* MoSi₆TiZr (P2, #3): PET-MAD-S 1.6 (machine-learned potential) bulk modulus 153 GPa
* RbKSn2O3 (R-3m), +1% biaxial strain in the (0001) plane: SevenNet-0+D3(BJ) (machine-learned potential) volume 22.1 Å³ per atom
* Sr2MnO3Cl (P4/nmm), spins alternating (100) planes: PBEsol net magnetic moment 0.00 μB per atom
* AlGaNP (P-6m2, #187): PET-OMAD-S (machine-learned potential) lowest optical phonon at the zone centre (negative if imaginary) -362.3 cm⁻¹
* tetragonal perovskite BaO₃Ti: LDA (remark: without LO-TO splitting) highest zone-center phonon frequency 499 cm⁻¹ [measured: highest zone-centre phonon 515 cm⁻¹ (single crystal, Raman)]
* AlLiTe₂ (R3m, #160): LAK hole mass (harmonic mean over directions) 0.604 m_e
* AlAsB₂P₂ (P3m1, #156), +2% equibiaxial strain in (10-10): PBEsol density of states within about 0.2 eV of the Fermi level 0.246 states/eV per atom, energy relative to the unstrained cell 10.30 meV/atom, mean in-plane stress, positive in tension 5.440 GPa
* SSb₆Te₈, free-standing 2D crystal: PBEsol electron affinity 4.39 eV
* matlockite-type ClFSr, ε_[100] = -1.5%, uniaxial: PBEsol static dielectric constant 8.4 [measured: unstrained ClFSr (P4/nmm): static permittivity 7 (along c)]
* PbSc2ZrO6 (I-42m): PBE (remark: doubtful: it includes the strain energy of another functional's geometry) formation energy -2.87 eV per atom
* Al₃As₅PSb₃ (P3m1, #156): LDA (remark: without LO-TO splitting) highest zone-center phonon frequency 443 cm⁻¹
* N₂SnZn (P-6m2, #187): rVV10 volume 15.8 Å³ per atom
* YSc4N5 (Immm), +1.5% shear strain between [100] and [010]: PBEsol calculated band gap 0.00 eV
* Ge₂Sb₂Te₅ (Cm, #8), ε_[001] = -3%, uniaxial: PET-MAD-S 1.6 (machine-learned potential) energy relative to the unstrained cell 5.664 meV/atom, uniaxial stress, positive in tension -1.920 GPa
* Pt₂Se₆Zr (P-3m1, #164), +1.2% equibiaxial strain in (0001): rev-vdW-DF2 strain normal to the (0001) plane -1.280 %
* FeNa₄O₃ (Cc, #9), ε_[001] = +1%, uniaxial: PBEsol net magnetic moment 0.50 μB per atom
* Ta2W2Se5Te3 (P3m1): LDA (remark: doubtful: it includes the strain energy of another functional's geometry) formation energy -0.48 eV per atom
* delafossite CuInO2 (R-3m), +2.25% biaxial strain in the (0001) plane, other dimensions held: PBE energy relative to the unstrained cell 9.819 meV/atom, mean in-plane stress, positive in tension 4.684 GPa
* PbSiSn₂ (P3m1, #156), in the Sn₂GeSi lattice: PBE calculated band gap 0.00 eV
* Ti7NbC4 (R3m): WC density of states within about 0.4 eV of the Fermi level 0.563 states/eV per atom
* TlInSSe (P4/mmm), +1.2% biaxial strain in the (100) plane: PET-MAD-S 1.6 (machine-learned potential) volume 25.2 Å³ per atom
* N₅Ta₄V (P-6m2, #187), -1.6% equibiaxial strain in (0001): r2SCAN lattice constant a 2.865 Å, lattice constant c 14.27 Å, density 13.83 g/cm³, mean distance to the nearest neighbour 2.174 Å, shortest distance from Ta to its first shell of neighbours 2.200 Å, longest distance from Ta to its first shell of neighbours 2.208 Å
* α′-Ag₃In: PBEsol elastic constant C44 45.78 GPa
* O₆SnSr₂Zr (P4/mmm, #123), P = 6 GPa: PBEsol calculated band gap 4.04 eV
* ordered ReSe₀.₇₅Te₁.₂₅ (Pm, #6): rev-vdW-DF2 formation energy 0.01 eV per atom
* ordered Cd₀.₅Hg₀.₅Br₂ (P-4m2, #115): LDA mean electron effective mass 0.23 electron masses
* Co₉IrRh₂ (P-62m, #189): PBE spin polarisation near the Fermi level -33.75 %, largest spin moment on one atom 1.771 μB
* MoNb (Pm-3m, #221): PBEsol density of states within about 0.2 eV of the Fermi level 0.592 states/eV per atom, mean Fermi velocity 8.291 10⁵ m/s, Drude plasma energy (mean over directions) 8.236 eV, resistivity times mean free path, ρλ (mean over directions) 6.450 10⁻¹⁶ Ω m²
* Cd₅PbSe₆ (P3m1, #156), -1.2% equibiaxial strain in (0001): PET-OMAD-S (machine-learned potential) energy relative to the unstrained cell 1.870 meV/atom, mean in-plane stress, positive in tension -0.844 GPa
* B₂NP (P-4m2, #115), in the B₂AsN lattice: PBEsol lowest optical phonon at the zone centre (negative if imaginary) 401.3 cm⁻¹
* Mo₃ReS₈ (Imm2, #44), +0.5% equibiaxial strain in (010): GFN1-xTB (tight binding) (remark: doubtful: it relaxed to a cell whose proportions differ from the given one's by over 8%) density of states within about 0.4 eV of the Fermi level 0.229 states/eV per atom, energy relative to the unstrained cell 0.475 meV/atom, mean in-plane stress, positive in tension 0.878 GPa
* rock salt AgCl: PBE volume 22.0 Å³ per atom [measured: volume 21.33 Å³/atom (diffraction)]